crystal & space group & system & theory & remark & highest-frequency Γ mode without LO–TO splitting [cm-1] & measured \\
\hline
trigonal C3Si2Ta & P3m1 & +2% uniaxial strain along [0001] & HSE06 & without LO-TO splitting & 787 & - \\
orthorhombic Ba2GeO4 & Ama2 & on the lattice of Sr2GeO4 & PBEsol & without LO-TO splitting & 771 & - \\
Ta2Sn & I4/mmm & - & optB88-vdW & without LO-TO splitting & 189 & - \\
tetragonal P4Pd4Zr3 & I-42m & - & r²SCAN & without LO-TO splitting & 370 & - \\
CsAgHfF6 & P312 & +6.75% shear strain between [1-100] and [11-20] & HSE12 & without LO-TO splitting & 581 & - \\
cubic AuNi & Pm-3m & - & PBEsol & without LO-TO splitting & 210 & - \\
rhombohedral GeTe2Zn & R3m & - & rev-vdW-DF2 & without LO-TO splitting & 178 & - \\
Al5As4Sb & Imm2 & - & PET-OMAD-S (machine-learned potential) & without LO-TO splitting & 356 & - \\
tetragonal PbPt2SiTi2 & P-4m2 & - & PET-OMAD-S (machine-learned potential) & without LO-TO splitting & 319 & - \\
cubic Br3ClRb4 & Pm-3m & +1.2% uniaxial strain along [110] & HSE06 & without LO-TO splitting & 92 & - \\
tetragonal CaIrNiSi2 & I-4m2 & - & PET-OMat-S (machine-learned potential) & without LO-TO splitting & 398 & - \\
tetragonal Ge2W & I4/mmm & - & HSE06 & without LO-TO splitting & 283 & - \\
tetragonal AlGaIn2Se4 & I-42m & - & PBEsol & without LO-TO splitting & 363 & - \\
tetragonal AgCuIn2Te4 & I-42m & -2% biaxial strain in the (001) plane & r²SCAN & without LO-TO splitting & 181 & - \\
trigonal Ge2LaNi2Zr & P-3m1 & - & HSE06 & without LO-TO splitting & 243 & - \\
cubic Cu2Sn & Fm-3m & - & HSE06 & without LO-TO splitting & 184 & - \\
cubic IrMgRuTi & F-43m & +2% biaxial strain in the (111) plane & HSE06 & without LO-TO splitting & 359 & - \\
trigonal AsKS2 & P-3m1 & - & PBEsol & without LO-TO splitting & 280 & - \\
orthorhombic Ru4TaTi3 & Pmmm & - & MACE-MPA-0 (machine-learned potential) & without LO-TO splitting & 274 & - \\
rhombohedral Al4CoCu & R-3m & - & MACE-MPA-0 (machine-learned potential) & without LO-TO splitting & 287 & - \\
kesterite-type Cu2Se4SnZn & - & - & LDA & without LO-TO splitting & 228 & highest zone-centre phonon 236 cm⁻¹ (powder, Raman) \\
rhombohedral Ge3Pb2 & R3m & - & PBEsol & without LO-TO splitting & 233 & - \\
rhombohedral AsIn4Sb3 & R3m & - & MACE-MPA-0 (machine-learned potential) & without LO-TO splitting & 192 & - \\
Al3NSb2 & I-4m2 & - & PBEsol & without LO-TO splitting & 393 & - \\
1T-S2Ti & P-3m1 & +1.12% shear strain between [11-20] and [1-100] & vdW-DF-cx & without LO-TO splitting & 375 & - \\
rhombohedral C2LiLuO6 & R-3 & +1.6% uniaxial strain along [0001] & r²SCAN & without LO-TO splitting & 1445 & - \\
orthorhombic AsGa4PSb2 & Pmm2 & - & SevenNet-0+D3(BJ) (machine-learned potential) & without LO-TO splitting & 315 & - \\
orthorhombic Cd3SSeTe & Imm2 & - & PBEsol & without LO-TO splitting & 246 & - \\
δ′-NbN & P63/mmc & +0.8% uniaxial strain along [0001] & SevenNet-l3i5 (machine-learned potential) & without LO-TO splitting & 644 & - \\
Nb3Rh & Pm-3n & - & PBEsol & without LO-TO splitting & 284 & - \\
rhombohedral FGaS & R3m & at 4 GPa & HSE06+D3 & without LO-TO splitting & 645 & - \\
rhombohedral Al7As6P & R3m & - & PBEsol & without LO-TO splitting & 437 & - \\